First-principles data

compound; symmetry; case; method; remark; result; experiment
trigonal HfSi2C3; No. 156; -; r2SCAN; without LO-TO splitting; highest optical phonon frequency at Γ 911 cm⁻¹; -
C40 tungsten disilicide; -; -1% uniaxial deformation along [1-100]; HSE06; -; calculated energy band gap 0.49 eV; WSi2 (hexagonal, P6222): band gap = 0.4 eV (film, thermal gap from intrinsic region above 800 K, metastable phase, sheet resistivity vs temperature)
orthorhombic distrontium cuprate; No. 71; +2% uniaxial deformation along [001]; r2SCAN; -; "unit cell dimension a 3.496 angstrom; unit-cell edge length b 3.902 angstrom; length of lattice vector c 12.84 angstrom; density ρ 5.439 g/cm3; mean nearest-neighbor separation 2.162 angstrom; minimum first-shell coordination distance d_min of Cu 1.951 angstrom"; Sr2CuO3 (Immm): a = 3.503, b = 3.916, c = 12.716 Å (diffraction, on the paper's own axes)
triclinic In5GaAs3PSb2; No. 1; -; r2SCAN; -; average volume per atom 29.0 Å3/atom; -
3R-tantalum diselenide; -; -; rev-vdW-DF2; -; lowest ω_opt(Γ) (< 0 if imaginary) 134.4 cm⁻¹; -
In4GaPSb4; R3m; -; LDA; -; formation energy per atom -0.10 eV atom⁻¹; -
rhombohedral Sn2Ge2STe3; No. 160; biaxial ε∥ = +3%, (0001) plane; r2SCAN; -; "unit cell dimension a 4.359 angstrom; length of lattice vector c 42.78 angstrom; density ρ 5.644 g/cm3; mean nearest-neighbor separation 2.889 angstrom; minimum first-shell coordination distance d_min of Sn 2.778 angstrom; longest Sn–X distance (X = first-shell neighbor) 3.413 angstrom"; -
Ge3Ga3Sb3SeS2; P31m; -; r²SCAN+D3(BJ); -; average volume per atom 26.3 Å3/atom; -